Q: What does r²SCAN give for MoFeAs2 [P21/m, monoclinic]?
A: The density is 8.04 g/cc, the energy above the lowest-energy combination of other phases is 17 meV/atom, the cohesive energy is 4.21 eV atom⁻¹ and the electronic density of states at the Fermi level N(EF) is 0.43 per eV per atom.

Task: estimate the HSE06 result for NiGa2S4 [P-3m1, trigonal].
Answer: calculated direct band gap 2.09 eV
When NiGa2S4 (P-3m1) is measured, the smallest direct gap is 1.71 eV (0 K, direct absorption edge against temperature).

Q: What does r²SCAN give for Ir2Ge5 [C2/c, monoclinic]?
A: The bulk elastic modulus is 145 GPa.

Q: What does r²SCAN give for Pt2Nb14N13 [R3m, rhombohedral]?
A: The density is 9.39 g/cc, the energy above the lowest-energy combination of other phases is 46 meV/atom, the cohesive energy is 6.88 eV atom⁻¹ and the electronic density of states at the Fermi level N(EF) is 0.15 per eV per atom.

Q: What does r²SCAN give for a (101) slab of Cu2SiSe3 [P1, triclinic]?
A: The γ_surf is 0.35 J m-2.

Q: What does r2SCAN+rVV10 give for GaCr3Te8 [P-3m1, trigonal]?
A: The net spin moment is 0.00 μ_B/atom.

Q: What does r²SCAN give for Ta4AsS [P4mm]?
A: The G-modulus is 76 GPa and the E is 187 GPa.

Task: estimate the r²SCAN result for rock-salt BaO [Fm-3m].
Answer: equilibrium crystal shape (ECS) elongation 1, flatness of the crystal's equilibrium form 1, fraction of the Wulff shape covered by the predominant {hkl} family 100 %, Wulff-averaged surface energy 0.39 J m-2, nanoparticle formation energy (size 5 nm) -2.681 eV atom⁻¹ and ECS sphericity 0.81

Q: What does r²SCAN give for interstitial H in CsCo2Al9 [P6/mmm]?
A: The binding energy for single-H insertion is 0.37 eV, the V(host + one H atom) − V(host) is 3.2 Å^3 and the M_tot(host cell + one H atom) − M_tot(host cell) is 0.00 μB.

Q: What does r2SCAN+U give for ZnV7O17 [C2] (remark: the magnetic order is undecided)?
A: The net spin moment is 0.12 μ_B/atom.

Task: estimate the r²SCAN result for Ir15Ga16 [Cmmm, orthorhombic].
Answer: bulk elastic modulus 235 GPa

Task: estimate the r²SCAN result for a (11-20) slab of YNi3Cu2 [P6/mmm, hexagonal] (non-spin-polarized).
Answer: work function Φ 4.10 eV

Q: What does PBEsol give for Ta3AuC2Sb [P21/m, monoclinic]?
A: The density is 14.10 g/cc, the energy above the lowest-energy combination of other phases is 24 meV/atom and the electronic density of states at the Fermi level N(EF) is 0.51 per eV per atom.

Task: estimate the r²SCAN result for Pd2Sn3 [P63/mmc, hexagonal].
Answer: cell volume per atom 21.5 Å^3/atom

Task: estimate the r²SCAN result for ThTiN2 [Pnma, orthorhombic].
Answer: formation enthalpy -1.78 eV atom⁻¹

Task: estimate the r²SCAN result for Ni2GeP [Pbca, orthorhombic].
Answer: density 7.08 g/cc, energy above the lowest-energy combination of other phases 28 meV/atom, cohesive energy 4.49 eV atom⁻¹ and electronic density of states at the Fermi level N(EF) 0.47 per eV per atom